Computed values

crystal & space group & method & remark & mean atomic volume [Å³/atom] & experiment \\
\hline
In5GaAl4P6Sb4 & #8 & PET-OMat-S (machine-learned potential) & - & 27 & - \\
Al2Ga3P4As & #8 & GGA-PBEsol & doubtful: it relaxed to a cell whose proportions differ from the given one's by over 8% & 21 & - \\
Ag-Cu compound Ag6Cu & #69 & r²SCAN & - & 16 & - \\
Mn-Ni-Al compound Mn2NiAl3 & #123 & r²SCAN & - & 13 & - \\
scandium platinum sulfide (Sc6PtS2) & #189 & GGA-PBEsol & - & 18 & - \\
lutetium niobium oxide (Lu3NbO7) & #63 & GGA-PBEsol & - & 12 & - \\
vanadium nickel platinum silicide (V2NiPt3Si6) & #42 & PET-OMat-S (machine-learned potential) & - & 16 & - \\
Co-Ni-Al compound Co2NiAl3 & #123 & r²SCAN+rVV10 & - & 11 & - \\
Ba-La-Sr-Zn compound BaLaSr2Zn & #63 & GGA-PBEsol & - & 40 & - \\
Cs4CuAgNb2S8 & #22 & HSE & - & 33 & - \\
MgLaCd & Cmcm & r²SCAN & - & 26 & - \\
magnesium indium phosphide (MgIn2P2) & #194 & GGA-PBEsol & - & 22 & - \\
USiO4 & #88 & MACE-MPA-0 (machine-learned potential) & - & 12 & USiO4 (I41/amd): volume 12.77 Å³/atom (diffraction) \\
In3GaAl4SbAs7 & #6 & MACE-MPA-0 (machine-learned potential) & - & 26 & - \\
AgAuN2O6 & P2 & HSE & - & 15 & - \\
Mg2HfZr3N6 & C2/m & r²SCAN & - & 11 & - \\
lithium copper ruthenium bromide (LiCuRuBr6) & #146 & rev-vdW-DF2 & - & 24 & - \\
Au-Ag-In-Sn compound Au8Ag2InSn & #12 & N12 & - & 18 & - \\
Sc3PdSn2 & P4/mmm & r²SCAN+D3(BJ) & - & 21 & - \\
tantalum hafnium vanadium carbide (Ta4Hf3VC6) & #1 & GGA-PBEsol & - & 13 & - \\
Ta-Nb-Au compound Ta4NbAu & #38 & HSEsol & - & 17 & - \\
AlAsS4 & #82 & r²SCAN+D3(BJ)-ATM & - & 23 & - \\
beryllium oxide (BeO) & #136 & SevenNet-0 (machine-learned potential) & - & 7 & volume 6.97 Å³/atom (diffraction) \\
sodium silver aluminum selenide (NaAgAl2Se4) & #82 & GGA-PBEsol & - & 25 & - \\